Simulation summary

With PBE+D3(BJ), we obtain for a 2D form of monoclinic Ga₅InTe₆ (space group Cm, #8) (N = 2 layers) an ionization energy of 4.9 eV.
With HSE, we obtain for a (11-20)-oriented surface of trigonal AlBN₂ (space group P3m1, #156) (5.7 Å thick film) an ionization energy of 5.8 eV.
With GGA-PBEsol, we obtain for a film with its surfaces parallel to the (001) planes of CaO (thickness of about 14 Å, with substitution of the outermost Ca by Sr) an ionization energy of 3.0 eV.
Calculations on the (110) surface of thortveitite (Sc2Si2O7) (space group C2/m) (15.4 Å film) with GGA-PBE yield an ionization energy of 7.1 eV.
Calculations on a (110)-oriented surface of tetragonal ordered Mg₀.₅Cd₀.₅S (space group P4/mmm, #123) (15.9 Å thick film) with HSE06@PBE yield an ionization energy of 5.4 eV.
With HSE03, we obtain for a 2D form of rhombohedral Sb₂SSeTe (space group R3m, #160) (N = 3 layers) (remark: doubtful) an ionization energy of 5.1 eV.
With HSE, we obtain for a 2D form of SnSe₂ an ionization energy of 6.6 eV.
With r²SCAN, we obtain for the (110) surface of Ba2YNbO6 (space group Fm-3m) (11.9 Å film) an ionization energy of 5.4 eV.
Calculations on a 2D form of monoclinic ordered Hf₀.₅Zr₀.₅SnS₄ (space group Pm, #6) (N = 2 layers) with PBE+D3(BJ) yield an ionization energy of 6.6 eV.
With DFT-LDA, we obtain for the (100) surface of MgSiO3 (space group C2/m) (10.3 Å film) an ionization energy of 6.8 eV.
Calculations on a (11-20)-oriented surface of rhombohedral ordered Cd₀.₅Zn₀.₅Se (space group R3m, #160) (6.2 Å thick film) with HSE06@PBE yield an ionization energy of 6.2 eV.
With HSE06@PBE, we obtain for a (010)-oriented surface of PbCl2-type BaCl₂ (9.4 Å thick film) an ionization energy of 7.9 eV.
With GGA-PBEsol, we obtain for a (11-20)-oriented surface of trigonal AlGa₂P₃ (space group P3m1, #156) (7.7 Å thick film) an ionization energy of 5.5 eV.
With r²SCAN, we obtain for a substitutional carbon impurity at the nitrogen site in a sheet of BN (1 out of 16) an ionization energy of 5.8 eV.
With HSE, we obtain for a 2D form of CdF₂ an ionization energy of 10.3 eV.
Calculations on a (100)-oriented surface of orthorhombic AlIn₂Sb₂As (space group Imm2, #44) (8.8 Å thick film) with r²SCAN+D3(BJ) yield an ionization energy of 4.9 eV.
Calculations on the (110) surface of chalcopyrite CuGaSe2 (space group I-42d) (5.9 Å film) with GGA-PBEsol yield an ionization energy of 5.3 eV.
Calculations on a (110)-oriented surface of zinc-blende CdS (space group F-43m, #216) (10.3 Å thick film) with HSE06@PBE yield an ionization energy of 6.6 eV. When CdS (phase not stated) is measured, the ionisation energy is 6.7 eV (single crystal, (110) face, 1x1 surface).
With PBE+D3(BJ), we obtain for the (001) surface of GeSiO4 (space group P21/c) (9.4 Å film) an ionization energy of 7.1 eV.
With r²SCAN+rVV10, we obtain for a 2D form of orthorhombic ordered WS₁.₅Te₀.₅ (space group Pmc2₁, #26) (N = 2 layers) (remark: doubtful) an ionization energy of 4.1 eV.
Calculations on a (11-20)-oriented surface of 2H-InCuO₂ (8.4 Å thick film) with LDA+U yield an ionization energy of 5.2 eV.
Calculations on a 2D form of CdI2-type HfSe₂ (N = 3 layers) with DFT-LDA yield an ionization energy of 5.5 eV.
With RPBE, we obtain for a (11-20)-oriented surface of trigonal In₃P₂As (space group P3m1, #156) (8.4 Å thick film) an ionization energy of 5.0 eV.
Calculations on a film with its surfaces parallel to the (001) planes of SiO₂ (thickness of about 9 Å, with substitution of the outermost O by Te) with GGA-PBE yield an ionization energy of 5.6 eV.
With GGA-PBE, we obtain for a (110)-oriented surface of B3 AlP (9.7 Å thick film) an ionization energy of 5.7 eV.
Calculations on a 2D form of rhombohedral ordered InTe₀.₅Se₀.₅ (space group R3m, #160) (N = 3 layers) with r²SCAN+D3(BJ) (remark: doubtful) yield an ionization energy of 5.0 eV.
With PBE+D4, we obtain for a (10-10)-oriented surface of wurtzite ZnO (space group P6₃mc, #186) (11.4 Å thick film) an ionization energy of 5.9 eV. Experiment gives it an ionisation energy of 7.82 eV ((10-10) face).
Calculations on a (110)-oriented surface of CsCl-type CsH (space group Pm-3m, #221) (13.6 Å thick film) with GGA-PBE yield an ionization energy of 2.8 eV.
Calculations on a (11-20)-oriented surface of rhombohedral ordered Mg₀.₂Cd₀.₂Zn₀.₆S (space group R3m, #160) (5.8 Å thick film) with GGA-PBEsol yield an ionization energy of 6.1 eV.
With GGA-PBE, we obtain for a (11-20)-oriented surface of R8 Ge (space group R-3, #148) (7.4 Å slab, dangling bonds saturated with H) an ionization energy of 4.5 eV.
With rev-vdW-DF2, we obtain for a 2D form of orthorhombic ordered SnS₀.₅Se₀.₅ (space group Amm2, #38) (N = 3 layers) (remark: doubtful) an ionization energy of 4.5 eV.
Calculations on a sheet of Mg4I5Br3 (space group Cm) (1 layer) with rSCAN yield an ionization energy of 6.8 eV.